| crystal | space group | case | theory | remark | result | expt. |
|---|---|---|---|---|---|---|
| CuPtAl3 | No. 13 | (2+2) SL | HSE | doubtful: the k-mesh, or the interpolation on it, may be too coarse | DOS near E_F (about ±0.4 eV) 0.140 states/eV per atom | - |
| ZnPd3 | No. 194 | - | GGA-PBEsol | - | DOS near E_F (about ±0.4 eV) 0.882 states/eV per atom | - |
| MgPd3Cu2 | No. 164 | - | GGA-PBEsol | - | enthalpy of formation -0.37 eV atom⁻¹ | - |
| LaYNi2Au | No. 38 | (1+1) SL | PET-OMat-S (machine-learned potential) | - | mean atomic volume 20.5 Å^3/atom | - |
| TiSe2 (titanium(IV) selenide) | No. 166 | - | GFN1-xTB (tight binding) | - | theoretical band gap E_g 0.00 eV | TiSe2 (1T, normal state (1x1x1), P-3m1): band gap 0.07 eV (300 K, earlier equilibrium experiments) |
| Ni2Al3 | No. 139 | - | HSE | - | enthalpy of formation -0.58 eV atom⁻¹ | Ni2Al3 (P-3m1): formation enthalpy -67.5 kcal/mol (298 K) |
| HfVSe2S2 | P-3m1 | 2 + 2 superlattice | rVV10 | - | enthalpy of formation -1.04 eV atom⁻¹ | - |
| La2FeRuGe2 | No. 11 | (2+2) SL | GGA-PBEsol | - | enthalpy of formation -0.61 eV atom⁻¹ | - |
| GeSSe | C2/m | - | r2SCAN+D3(BJ) | - | mean atomic volume 27.5 Å^3/atom | - |
| ZrNi2SiGe | No. 107 | (1+1) SL | RPA@r2SCAN | - | enthalpy of formation -0.66 eV atom⁻¹ | - |
| Fe3Co3Ni2 | No. 13 | (2+2) SL | EAM (force field) | - | VRH shear modulus G 51.06 GPa; Young's modulus E in the Hill approximation 137.8 GPa; polycrystalline Poisson's ratio ν (Hill average) 0.350; longitudinal wave velocity of the polycrystalline aggregate 5.087 km/s; polycrystalline transverse sound velocity 2.445 km/s; θ_D^el 365.6 K | - |
| CaPd2Al | Pmmn | - | MACE-MPA-0 (machine-learned potential) | - | VRH shear modulus G 19.54 GPa; Young's modulus E in the Hill approximation 51.10 GPa; frequency of the highest optical mode at Γ in the computed cell 291.8 1/cm; polycrystalline Poisson's ratio ν (Hill average) 0.308; longitudinal wave velocity of the polycrystalline aggregate 3.523 km/s; polycrystalline transverse sound velocity 1.857 km/s | - |
| Ba2CaMgPb2 | No. 14 | (2+2) SL | HSE | - | theoretical band gap E_g 0.33 eV | - |
| Ti4ZnGaN2 | No. 164 | (2+2) SL | SOGGA | - | DOS near E_F (about ±0.4 eV) 0.461 states/eV per atom | - |
| Ta2AsP | No. 44 | (3+3) SL | GGA-PBEsol | - | mean atomic volume 16.3 Å^3/atom | - |
| Ta3Te | No. 223 | - | PET-MAD-S 1.6 (machine-learned potential) | - | polycrystalline Poisson's ratio ν (Hill average) 0.284; longitudinal wave velocity of the polycrystalline aggregate 4.404 km/s; polycrystalline transverse sound velocity 2.419 km/s; θ_D^el 305.4 K | - |
| C15 TiCo2 | No. 227 | - | MS2 | - | theoretical band gap E_g 0.00 eV | - |
| Ti2Tc2NiPdAl2 | P-4m2 | 2 + 2 superlattice | PET-OMat-S (machine-learned potential) | - | mean atomic volume 14.2 Å^3/atom | - |
| HfLi2Au2Hg | No. 8 | - | HISS | - | theoretical band gap E_g 0.00 eV | - |
| Mn5Fe | No. 65 | - | GGA-PBEsol | doubtful | polycrystalline Poisson's ratio ν (Hill average) 0.237; longitudinal wave velocity of the polycrystalline aggregate 6.532 km/s; polycrystalline transverse sound velocity 3.835 km/s; θ_D^el 576.6 K | - |
| TaZrInAl | No. 99 | - | rMS-RPBEl | - | theoretical band gap E_g 0.00 eV | - |
| PdAuNiSn2 | No. 156 | - | LAK | - | DOS near E_F (about ±0.4 eV) 0.350 states/eV per atom | - |
| cubic potassium metatantalate | - | - | HSE | doubtful: two programs disagree under PBEsol | median ħω of optical transitions 9.448 eV | - |
| CaPbTl2Se2Br2 | No. 160 | (1+1) SL | LDA | doubtful: it includes the strain energy of another functional's geometry | enthalpy of formation -1.19 eV atom⁻¹ | - |
| HfNb2 | No. 63 | - | BEEF-vdW | doubtful: it includes the strain energy of another functional's geometry | enthalpy of formation 0.06 eV atom⁻¹ | - |
| NaLaNiCuAs2 | No. 187 | (2+2) SL | HSE | - | theoretical band gap E_g 0.00 eV | - |
| YCoFeSi2 | I-4m2 | - | LAK | - | enthalpy of formation -0.44 eV atom⁻¹ | - |
| MnFeCo6Ga4 | No. 65 | (1+1) SL | GGA-PBEsol | - | mass per unit volume 8.971 g/cm³; mean distance to the closest neighbouring atom 2.437 Å; cell length a 3.977 Å; unit-cell parameter b 11.94 Å; unit-cell edge length c 5.793 Å; average bond length from Mn to its 14 closest atoms 2.616 Å | - |
| Pd3AuIn | No. 15 | - | r²SCAN | - | mean atomic volume 16.3 Å^3/atom | - |
| TiVMo2Se4Te4 | No. 156 | (1+1) SL | rev-vdW-DF2 | - | magnetization M 0.06 μ_B/atom | - |
| Al2B2N3Sb | No. 160 | - | rev-vdW-DF2 | - | DOS near E_F (about ±0.4 eV) 0.099 states/eV per atom | - |
| PuRh3B2 | No. 191 | - | HSE | - | theoretical band gap E_g 0.00 eV | - |